hexagonal NaCo₄S₅ (P6̄m2, hexagonal) by r2SCAN → formation energy -0.57 eV per atom
orthorhombic Mn₂B (Fddd, orthorhombic) by PBE → shear modulus 177 GPa, Young's modulus 433 GPa
LiCrH2 (P4/nmm) by r2SCAN → largest atomic moment 2.66 μB, magnetisation 0.00 T, size of the spin polarisation at Fermi level 0.0 %, lead of parallel spins over the best other order -336.5 meV per magnetic atom
spinel LiV₂O₄ by r²SCAN+rVV10 → volume 9.8 Å³ per atom; vs experiment: volume 10.00 Å³/atom (295 K, diffraction)
rock salt LiBr (Fm3̄m, cubic), NSP calculation by r2SCAN → formation energy -1.74 eV per atom; vs experiment: LiBr (Fm-3m): formation enthalpy -351 kJ/mol (298 K, thermochemical table)
orthorhombic Pb(OH)₂ (Fdd2, orthorhombic) by r2SCAN → density 6.11 g/cm³, energy above competing phases 39 meV/atom, cohesive energy 3.73 eV/atom; vs experiment: Pb(OH)2 (phase not stated): density 5.69 g/cm³
tetragonal CsTaCl₆ (P4/nmm, tetragonal) by r²SCAN+rVV10 → magnetic moment 0.00 μB per atom
trigonal ordered Na₀.₅Li₀.₅BeAs (P3̄m1, trigonal) by r2SCAN → volume 17.1 Å³ per atom
tetragonal ordered Li₄Sn₀.₅Si₀.₅ (P4/m, tetragonal) by r2SCAN → bulk modulus 27 GPa
RuReCl7 (C2) by r²SCAN+rVV10 → volume 25.9 Å³ per atom
FrCaI3 (Pnma) by r²SCAN+rVV10 → volume 44.1 Å³ per atom
Rb3LaBr6 (R-3c) by HSE06 → theoretical least direct gap 5.63 eV
triclinic V₂MoO₈ (P1, triclinic), NSP calculation by r²SCAN+rVV10 → formation energy -2.31 eV per atom
hexagonal CsCuCl₃ (P6₁22, hexagonal) by r2SCAN → magnetic moment 0.00 μB per atom
tetragonal GaPN₂ (I4̄2d, tetragonal) by r2SCAN → formation energy -0.05 eV per atom
cubic YAlF₆ (Fm3̄m, cubic) by r²SCAN0 → theoretical least direct gap 10.82 eV, density 3.09 g/cm³, energy above competing phases 41 meV/atom